Simulation summary

zinc-blende GaAs [F-43m], (110) surface, 4.0 Å film
functional: HSE
IP: 5.65 eV
experiment: ionisation energy 5.4 eV (single crystal, (110) face, cleaved surface, photoelectric yield spectra)

Li₄TaBiNb₂O₁₂ [C2]
functional: GGA-PBEsol
enthalpy of formation: -2.29 eV atom⁻¹

CaZn₂Sb₂ [P3̄m1], (112̄0) face, d_slab = 4.4 Å
functional: MACE-MPA-0 (machine-learned potential)
specific surface energy: 0.43 J/m²

B2NAs [C2/m], (010) surface, 5.3 Å film
functional: GGA-PBE
specific surface energy: 0.68 J/m²

VReSi₄, film with its surfaces parallel to the (100) planes, ~8 Å thick ({001} of the parent tetragonal lattice), outermost Si replaced by Ga
functional: GGA-PBEsol
workfunction: 3.66 eV

NiSi₂ (nickel disilicide) [Fm3̄m], (111) face, d_slab = 12.4 Å
functional: PET-MAD-S 1.6 (machine-learned potential)
specific surface energy: 1.26 J/m²

MgCdHg₂Te₄ [Pmm2]
functional: r²SCAN
V/N: 35.0 Å3/atom

BaSrRuO₄ [I4mm], (100) face, d_slab = 9.7 Å
functional: PW91
remark: doubtful: it includes the strain energy of another functional's geometry
specific surface energy: 1.01 J/m²

chalcopyrite copper aluminum disulfide, (110) face, d_slab = 7.5 Å
functional: GGA-PBE
specific surface energy: 0.50 J/m²

C14 ZrMn₂ [P6₃/mmc]
functional: MACE-MPA-0 (machine-learned potential)
enthalpy of formation: -0.23 eV atom⁻¹
experiment: formation enthalpy -74.1 kJ/mol (powder, high-temperature direct synthesis calorimetry)

BeZnO2 [P3m1], (11-20) surface, 4.5 Å film
functional: PW91
computed E_g^dir: 2.813 eV

ZrSe₃ (zirconium triselenide) [P2₁/m], free-standing 2D crystal, 2-layer slab
functional: GGA-PBE
remark: doubtful
electronic density of states near the Fermi level (within about 0.2 eV): 0.102 states/eV per atom